Calculated properties

With PBE, we obtain for C3NbTa2 (C2/m, no. 12) (C2/m ordering) a theoretical density of 12.11 g/cc, a mean nearest-neighbor separation of 2.232 angstrom, an a-axis length of 5.482 angstrom, a lattice constant b of 9.496 angstrom, a length of lattice vector c of 5.484 angstrom and an angle β between the conventional lattice vectors a and c of 109.4 °. With PW91, we obtain for B2 nitinol a mean density of states in a window of roughly ±0.2 eV centred on EF of 1.389 states/eV per atom and a Fermi velocity averaged over the Fermi surface of 3.389 10⁵ m/s. Calculations on CNNbTi (P4/mmm, no. 123) with PBEsol yield a mean density of states in a window of roughly ±0.2 eV centred on EF of 0.375 states/eV per atom, a Fermi velocity averaged over the Fermi surface of 7.265 10⁵ m/s, a G_VRH of 204.0 GPa, a VRH Young's modulus of 501.1 GPa, an elastic constant C11 of 567.5 GPa and an elastic constant C12 of 229.6 GPa. In experiments on CNNbTi (alloy, Fm-3m), the Young's modulus is 460 GPa (sound velocity). With rev-vdW-DF2, we obtain for GeO4Sn3 (Cm, no. 8) a mh* (harmonic average over directions) of 0.997 m0. Calculations on CdN2Si (R3m, no. 160) ((0001) in-plane biaxial strain of -0.5%) with PBEsol yield a total energy per atom referenced to zero strain of 0.566 meV per atom and a half-trace of the in-plane stress tensor (compression negative) of -1.373 GPa. Calculations on As3LaSb2 (P-6m2, no. 187) with PET-OMAD-S (machine-learned potential) yield an elastic constant C44 of 46.51 GPa, a νH of 0.326, a longitudinal acoustic velocity (polycrystalline average) of 3.865 km/s, an isotropic aggregate VS of 1.963 km/s and a Debye temperature from elastic wave velocities of 221.6 K. With PBE, we obtain for AlGaN2 (Cm, no. 8) ((001) in-plane biaxial strain of -1%) an a-axis length of 11.54 angstrom, a lattice constant b of 3.141 angstrom, a length of lattice vector c of 7.568 angstrom, a theoretical density of 4.687 g/cc, a mean nearest-neighbor separation of 1.914 angstrom and a shortest Ga nearest-neighbour distance of 1.938 angstrom. Calculations on Ca2O6RuTi (P4/mmm, no. 123) with PBE yield a net spin moment of 0.07 μB per atom. Calculations on HfO8Si2Sn (I-4m2, no. 119) with LAK yield an electron band mass of 0.44 m0. Calculations on silver (R-3m, no. 166) with PBEsol yield a mean density of states in a window of roughly ±0.2 eV centred on EF of 0.277 states/eV per atom and a Fermi velocity averaged over the Fermi surface of 12.93 10⁵ m/s. Calculations on a 2D sheet of gallium telluride with LDA yield an E_vac − E_CBM of 3.96 eV. Calculations on Ni2P4Zr9 (P4/mbm, no. 127) with PBE yield an a-axis length of 12.07 angstrom and a length of lattice vector c of 3.677 angstrom. Experimentally, Ni2P4Zr9 (P4/mbm) has a = 12.086, c = 3.643 Å (296 K, diffraction). Calculations on CoNi3 (R-3m, no. 166) with LDA yield a heat of formation of 0.00 eV/atom. Calculations on Cu2Ir (I4/mmm, no. 139) with PBE (remark: without LO-TO splitting) yield an ω_max(Γ) of 226 cm⁻¹. With SevenNet-l3i5 (machine-learned potential), we obtain for HfO6SnZn2 (R3, no. 146) (-0.5% [0001] uniaxial strain) a volume of 11.8 Å³/atom. With PBE, we obtain for AsNb4P3 (C2, no. 5) (shear strain of +4.5% between the [001] and [010] directions) (remark: doubtful) a mean density of states in a window of roughly ±0.2 eV centred on EF of 0.122 states/eV per atom. Calculations on AlGaIn2N4 (Pmm2, no. 25) with LDA yield a volume of 12.7 Å³/atom. With PBE, we obtain for GaNbSn2V4 (I4/mcm, no. 140) a volume of 16.4 Å³/atom. With PET-OMAD-S (machine-learned potential), we obtain for ClP2SrTa (Ima2, no. 46) (remark: without LO-TO splitting) an ω_max(Γ) of 537 cm⁻¹. With PET-OMAD-S (machine-learned potential), we obtain for GeSi3Ti3Zr (Pm, no. 6) ((010) in-plane biaxial strain of -0.75%) a volume of 15.4 Å³/atom. With r2SCAN, we obtain for Cr2MoCN2 (Amm2) a D(EF) of 0.566 states/eV per atom. Calculations on titanium orthosilicate (Pmn21, no. 31) with r2SCAN yield a mh* (harmonic average over directions) of 1.680 m0. With PBE, we obtain for Rh (Fm-3m) (at 10 GPa) a mean density of states in a window of roughly ±0.2 eV centred on EF of 1.285 states/eV per atom and a Fermi velocity averaged over the Fermi surface of 6.153 10⁵ m/s. With PBE, we obtain for Ag2ZnO2 (P21/c) (-1% biaxial strain in the (100) plane) a longest O bond length in the first coordination shell of 2.244 angstrom and a (100) out-of-plane strain of 1.320 %. Calculations on I4PTl (Cmmm, no. 65) with PBEsol (remark: without LO-TO splitting) yield an ω_max(Γ) of 256 cm⁻¹. Calculations on PbS2Zn (R-3m, no. 166) with PBEsol (remark: without LO-TO splitting) yield an ω_max(Γ) of 269 cm⁻¹. With MACE-MPA-0 (machine-learned potential), we obtain for Cr3FeSi4 (R3) a bulk modulus B0 of 168 GPa. Calculations on Ta2NbCN2 (P3m1) with PBEsol yield a calculated band gap of 0.00 eV. With PBE+D3(BJ), we obtain for tetragonal BiOCl (P4/nmm) (+1.5% uniaxial strain along [110]) a volume of 18.7 Å³/atom. Experimentally, unstrained BiOCl (P4/nmm) has a volume of 18.59 Å³/atom (diffraction). Calculations on Cu5Gd (P6/mmm, no. 191) with PBEsol yield a mean density of states in a window of roughly ±0.2 eV centred on EF of 0.587 states/eV per atom and a spin polarization around the Fermi energy of 2.63 %. With PBE+D3(BJ), we obtain for GeN2Si (R3m, no. 160) ((0001) in-plane biaxial strain of +1%) a volume of 13.4 Å³/atom. With PBEsol, we obtain for BaHfO6Ti2 (P4/mmm, no. 123) a volume of 11.6 Å³/atom.